First-principles data

compound & space group & system & theory & calculated bandgap energy [eV] & lab value \\
\hline
Ta$_2$V & P4/mmm, No. 123 & - & r2SCAN+D3(BJ)-ATM & 0.00 & - \\
Co$_2$AsTe$_2$ & - & nanosheet, 2L, θ = 180°, Te atop Co & r2SCAN+rVV10 & 0.00 & - \\
Mg3ZnS4 & P-43m & - & DFT-PBEsol & 2.86 & - \\
Ba$_2$AuAs & Fm$\bar{3}$m, No. 225 & - & PBEsol+D3(BJ) & 0.40 & - \\
VZnAl2 & I-4m2 & - & MS2 & 0.00 & - \\
Sr$_2$AgPdAu$_8$ & P$\bar{6}$m2, No. 187 & periodic 1/1 multilayer & DFT-PBEsol & 0.00 & - \\
delafossite AgAlO$_2$ & R$\bar{3}$m, No. 166 & - & DFT-HSE06 & 2.83 & optical gap = 3.6 eV (powder, diffuse reflectance) \\
MnCoN$_2$ & P$\bar{4}$m2, No. 115 & periodic 1/1 multilayer & DFT-HSE06 & 0.00 & - \\
Mg$_2$Pt$_2$AlGa & P$\bar{6}$m2, No. 187 & periodic 1/1 multilayer & DFT-r2SCAN & 0.00 & - \\
Ti3Ge & Cmcm & - & WC & 0.00 & - \\
RhNi$_3$ & I4/mmm, No. 139 & - & MS0 & 0.00 & - \\
SiS$_2$ & - & nanosheet, two monolayers in the same orientation, sulfur above sulfur & HSE06+D3 & 2.24 & - \\